Calculated properties

Task: estimate the DFT (PBEsol) result for SiGe [Pm, no. 6].
Answer: volume 21.4 Å³/atom

Q: What does DFT (PBE) give for AsTe [P6$_{3}$/mmc, no. 194] (started as NiAs type)?
A: The volume is 26.3 Å³/atom.

Q: What does GFN1-xTB (tight binding) give for Ga$_{4}$InBN$_{6}$ [P3m1, no. 156]?
A: The volume is 12.2 Å³/atom.

Experimentally, Al5Mo (P6322) has a volume of 15.43 Å³/atom (diffraction).
Task: estimate the optB86b-vdW result for Al$_{5}$Mo [P6$_{3}$22, no. 182].
Answer: volume 15.3 Å³/atom

In experiments on Sn (I41/amd), the volume is 27.06 Å³/atom (298 K, diffraction).
Task: estimate the DFT (PBE) result for beta-Sn.
Answer: volume 28.4 Å³/atom

Task: estimate the PET-OMat-S (machine-learned potential) result for Ga$_{6}$CuRu [P$\bar{6}$m2, no. 187].
Answer: volume 16.4 Å³/atom

Task: estimate the DFT (PBE) result for Hg$_{2}$AsF [P$\bar{6}$m2, no. 187] (-0.75% biaxial strain in the (0001) plane).
Answer: volume 24.3 Å³/atom

Task: estimate the r2SCAN meta-GGA result for LuYB$_{4}$C$_{4}$ [P4/m, no. 83].
Answer: volume 10.0 Å³/atom

Task: estimate the DFT (PBE) result for Sr2NbRuO6 [I4/m].
Answer: volume 13.0 Å³/atom

Task: estimate the SevenNet-l3i5+D3(BJ) (machine-learned potential) result for Mg2SSe [P3m1] (+1% uniaxial strain along [0001]).
Answer: volume 24.1 Å³/atom

Q: What does PET-OMat-S (machine-learned potential) give for VHI [P6$_{3}$/mmc, no. 194] (at 4 GPa)?
A: The volume is 21.3 Å³/atom.

Task: estimate the DFT (PBE) result for GeTiO$_{4}$ [P$\bar{4}$2$_{1}$m, no. 113] (+0.8% biaxial strain in the (001) plane).
Answer: volume 10.3 Å³/atom

Experimentally, InBr3 (C2/m) has a volume of 30.33 Å³/atom (diffraction).
Q: What does PET-OMat-S (machine-learned potential) give for InBr$_{3}$ [R$\bar{3}$c, no. 167]?
A: The volume is 31.4 Å³/atom.

Q: What does LAK give for 2H-AlP?
A: The volume is 20.8 Å³/atom.

Q: What does DFT (PBE) give for Al$_{5}$NbTi$_{2}$ [Pmm2, no. 25] (-2% biaxial strain in the (100) plane)?
A: The volume is 15.8 Å³/atom.

Task: estimate the r2SCAN meta-GGA result for Nb$_{3}$Ta$_{2}$C$_{2}$N$_{3}$ [Amm2, no. 38].
Answer: volume 11.1 Å³/atom

Q: What does DFT (PBEsol) give for Ti2FePt3 [R-3m] (remark: doubtful)?
A: The volume is 15.3 Å³/atom.

Q: What does MACE-MPA-0 (machine-learned potential) give for Ti$_{2}$WHfO$_{8}$ [Cm, no. 8]?
A: The volume is 13.6 Å³/atom.

Q: What does Stillinger-Weber (force field) give for ZnCdSe$_{2}$ [P3m1, no. 156] (-0.5% biaxial strain in the (0001) plane)?
A: The volume is 24.9 Å³/atom.

Task: estimate the DFT (PBEsol) result for Bi$_{5}$In [P$\bar{6}$2m, no. 189].
Answer: volume 29.5 Å³/atom

Task: estimate the MS2 result for TaNiSi [F-43m].
Answer: volume 14.8 Å³/atom

Q: What does DFT-LDA give for Zn$_{2}$SSe [P$\bar{4}$m2, no. 115] (-1.2% uniaxial strain along [001])?
A: The volume is 20.2 Å³/atom.

When Cu2ZnSnS4 (I-4) is measured, the volume is 20.02 Å³/atom (293 K, diffraction).
Task: estimate the r2SCAN meta-GGA result for Cu2ZnSnS4 [I-42m].
Answer: volume 19.8 Å³/atom

Q: What does DFT-LDA give for Ga4N3As [Amm2] (at 1.5 GPa)?
A: The volume is 13.5 Å³/atom.

In experiments on unstrained Ag3Sb (Pmm2), the volume is 18.69 Å³/atom (diffraction).
Task: estimate the r2SCAN meta-GGA result for Ag3Sb [Pmm2] (+1% uniaxial strain along [001]).
Answer: volume 19.8 Å³/atom

Experimentally, NbLiO3 (R-3c) has a volume of 10.29 Å³/atom (diffraction).
Task: estimate the vdW-DF-cx result for paraelectric NbLiO$_{3}$.
Answer: volume 10.8 Å³/atom

Q: What does MACE-MPA-0 (machine-learned potential) give for Cu3In2GaO6 [C2/m]?
A: The volume is 13.4 Å³/atom.

Q: What does r2SCAN meta-GGA give for MnLi$_{2}$N$_{2}$ [P$\bar{3}$m1, no. 164]?
A: The volume is 8.3 Å³/atom.

Experiment gives unstrained AlLaO3 (Pm-3m) a volume of 11.08 Å³/atom (diffraction).
Q: What does r2SCAN meta-GGA give for cubic perovskite AlLaO$_{3}$ (+2% biaxial strain in the (111) plane)?
A: The volume is 11.2 Å³/atom.

Task: estimate the DFT (PBE) result for NiCo$_{5}$W$_{2}$Ti$_{2}$ [P4/mmm, no. 123].
Answer: volume 12.9 Å³/atom

Task: estimate the DFT (PBEsol) result for In2PAs [Pmn21].
Answer: volume 26.8 Å³/atom

Task: estimate the DFT (PBE) result for BiHgCdCl [P3m1, no. 156] (at 0.5 GPa).
Answer: volume 36.8 Å³/atom